DFT results

## monoclinic Pd<sub>3</sub>Ni<sub>5</sub>Si<sub>8</sub> [Pm], +1.5% biaxial strain in the (010) plane
DFT (PBE) results
density of electronic states g(E) within roughly 0.4 eV on either side of the Fermi level: 0.313 states/eV per atom
energy relative to the unstrained structure: 1.788 meV atom⁻¹
average in-plane normal stress (+ tensile, − compressive): 1.004 GPa

## Pb6SiC5 [Cm]
r2SCAN meta-GGA results
density of electronic states g(E) within roughly 0.4 eV on either side of the Fermi level: 0.305 states/eV per atom

## α-sodium iridate
DFT (PBEsol) results
density of electronic states g(E) within roughly 0.4 eV on either side of the Fermi level: 0.480 states/eV per atom
spin polarization around the Fermi energy: -38.33 %
max. atomic spin moment m<sub>s</sub>: 0.438 Bohr magnetons
lab value: ordered moment 0.22 μB (for Ir, zigzag order, neutron diffraction)

## Co [Fm-3m], spins ferromagnetic
DFT (PBE) results
density of electronic states g(E) within roughly 0.4 eV on either side of the Fermi level: 1.149 states/eV per atom
spin polarization around the Fermi energy: -59.14 %
max. atomic spin moment m<sub>s</sub>: 1.624 Bohr magnetons
lab value: Co (cubic close-packed (fcc), nanocrystalline, Fm-3m): ordered moment 1.8 μB (film, 21.6 nm, for Co, 300 K, SQUID magnetometry)

## HfTi2Ta3N6 [Pmm2], -1.5% uniaxial strain along [001]
PW91 results
density of electronic states g(E) within roughly 0.4 eV on either side of the Fermi level: 0.416 states/eV per atom

## trigonal Ti<sub>4</sub>S<sub>5</sub>Se<sub>3</sub> [P3m1], P3m1 order with 25% unlike pairs
DFT-LDA results
density of electronic states g(E) within roughly 0.4 eV on either side of the Fermi level: 0.458 states/eV per atom

## monoclinic Zr<sub>3</sub>Ti<sub>4</sub>N<sub>7</sub> [C2/m]
WC results
density of electronic states g(E) within roughly 0.4 eV on either side of the Fermi level: 0.403 states/eV per atom

## trigonal Al<sub>3</sub>B<sub>5</sub>N<sub>8</sub> [P3m1], at 3 GPa
r²SCAN+D3(BJ) results
density of electronic states g(E) within roughly 0.4 eV on either side of the Fermi level: 0.159 states/eV per atom

## hexagonal La<sub>5</sub>Sb<sub>3</sub> [P6<sub>3</sub>/mcm], on the lattice of La5Pb3
r2SCAN meta-GGA results
density of electronic states g(E) within roughly 0.4 eV on either side of the Fermi level: 1.015 states/eV per atom

## monoclinic Ta<sub>2</sub>Nb<sub>3</sub>TiC<sub>6</sub> [Pm], -1.2% uniaxial strain along [010]
r2SCAN meta-GGA results
density of electronic states g(E) within roughly 0.4 eV on either side of the Fermi level: 0.323 states/eV per atom
energy relative to the unstrained structure: 2.817 meV atom⁻¹
applied uniaxial stress (σ > 0 for tension): -6.566 GPa

## orthorhombic HfZrV<sub>2</sub>Si<sub>2</sub>Ge<sub>2</sub> [Pmm2], -1.5% uniaxial strain along [001]
DFT (PBEsol) results
density of electronic states g(E) within roughly 0.4 eV on either side of the Fermi level: 0.788 states/eV per atom
applied uniaxial stress (σ > 0 for tension): -0.675 GPa

## trigonal Ti<sub>5</sub>TaAl<sub>2</sub>C<sub>4</sub> [P3m1]
DFT (PBE) results
density of electronic states g(E) within roughly 0.4 eV on either side of the Fermi level: 0.331 states/eV per atom